Computed values

Compound & Symmetry & Method & Remark & Result & lab value \\
\hline
L21 AlMnCu$_{2}$ & - & MS2 & - & m$_{spin}$(Mn) 3.54 Bohr magnetons & ordered moment 3.7 μB (for Mn, 77 K, neutron diffraction) \\
orthorhombic bixbyite dimanganese trioxide & - & optB88-vdW & - & m$_{spin}$(Mn) 3.24 Bohr magnetons & ordered moment 3.1 μB (for Mn, 2 K, neutron powder diffraction) \\
manganese dibromide & P-3m1, trigonal & DFT-r2SCAN & - & m$_{spin}$(Mn) 4.51 Bohr magnetons & ordered moment 5 μB (CdI2 type, for Mn) \\
manganese phosphorus trisulfide & C2/m, monoclinic & r2SCANh & - & m$_{spin}$(Mn) 4.44 Bohr magnetons & ordered moment 4.43 μB (for Mn, by neutron diffraction) \\
pyrophanite (MnTiO3) & R-3 & r2SCAN+U & - & m$_{spin}$(Mn) 4.16 Bohr magnetons & ordered moment 4.6 μB (for Mn, neutron diffraction) \\
manganese germanium diphosphide chalcopyrite & - & r2SCAN+D4 & - & m$_{spin}$(Mn) 3.88 Bohr magnetons & - \\
L21 GaMnRu$_{2}$ & - & r2SCAN0 & - & m$_{spin}$(Mn) 3.82 Bohr magnetons & - \\
hexagonal Mn3Ge & P63/mmc & DFT-PBEsol & - & m$_{spin}$(Mn) 1.69 Bohr magnetons & ordered moment 2.2 μB (for Mn, give or take 0.1, at 10 K, by polarised neutron diffraction, on a single crystal) \\
YMO & P6$_{3}$cm, hexagonal & PBE+U & - & m$_{spin}$(Mn) 3.39 Bohr magnetons & ordered moment 3.3 μB (hexagonal, for Mn, 10 K, neutron powder diffraction) \\
HoMnO3 & P63cm & MS2 & 4f moments left out & m$_{spin}$(Mn) 3.08 Bohr magnetons & ordered moment 3.5 μB (hexagonal YMnO3 type, for Mn, neutron diffraction) \\
α-manganese molybdate & C2/m, monoclinic & MS2 & - & m$_{spin}$(Mn) 4.02 Bohr magnetons & - \\
spinel Mn ferrite & Fd-3m, cubic & optB86b-vdW & - & m$_{spin}$(Mn) 2.99 Bohr magnetons; m$_{spin}$(Fe) 3.57 Bohr magnetons & ordered moment 4.6 μB (spinel, for Mn, 4.2 K, tetrahedral A-site average, about 81% Mn, rest Fe, neutron diffraction), ordered moment 4.6 μB (spinel, powder, for Fe, 4.2 K, mean over octahedral B site, mostly Fe, some Mn, neutron diffraction) \\
Heusler AlVMn$_{2}$ & Fm-3m, cubic & DFT-PBEsol & - & m$_{spin}$(Mn) 1.29 Bohr magnetons; m$_{spin}$(V) 0.61 Bohr magnetons & ordered moment 1.5 μB (L21, for Mn, 298 K, neutron powder diffraction), ordered moment 0.9 μB (for V, by neutron diffraction) \\
D8₈ Mn$_{5}$Si$_{3}$ & - & rev-vdW-DF2 & - & m$_{spin}$(Mn) 2.36 Bohr magnetons & ordered moment 2.3 μB (for Mn, the largest of the sites' moments) \\
perovskite rubidium manganese trifluoride & Pm-3m, cubic & r2SCAN+D3 & - & m$_{spin}$(Mn) 4.21 Bohr magnetons & - \\
Na2MnGe2Se6 & I4/mcm & revTPSS & - & m$_{spin}$(Mn) 4.18 Bohr magnetons & - \\
B1 manganese monoxide & - & LAK & - & m$_{spin}$(Mn) 4.24 Bohr magnetons & ordered moment 5 μB (for Mn, neutron diffraction) \\
mullite-type Mn$_{2}$BiO$_{5}$ & - & MS2 & - & m$_{spin}$(Mn) 3.07 Bohr magnetons & - \\
manganese distannide & I4/mcm, tetragonal & vdW-DF-cx & - & m$_{spin}$(Mn) 2.29 Bohr magnetons & ordered moment 2.33 μB (tetragonal, for Mn, 4.2 K) \\
half-Heusler MnPtSn & F-43m & vdW-DF2 & - & m$_{spin}$(Mn) 3.87 Bohr magnetons & ordered moment 3.52 μB (cubic half-Heusler, for Mn, 2 K, powder neutron diffraction) \\
half-Heusler SnIrMn & - & LAK & - & m$_{spin}$(Mn) 4.04 Bohr magnetons & - \\
barium manganite & P6$_{3}$mc, hexagonal & DFT (LDA) & - & m$_{spin}$(Mn) 1.96 Bohr magnetons & BaMnO3 (hexagonal, P63/mmc): ordered moment 3 μB (for Mn, 1.8 K) \\
AlB2-type manganese diboride & - & DFT-r2SCAN & - & m$_{spin}$(Mn) 2.92 Bohr magnetons & ordered moment 2.6 μB (powder, for Mn, neutron diffraction) \\
Mn$_{2}$SrAs$_{2}$ & P-3m1, trigonal & HSEsol & - & m$_{spin}$(Mn) 4.27 Bohr magnetons & ordered moment 3.6 μB (trigonal CaAl2Si2-type, for Mn, neutron diffraction) \\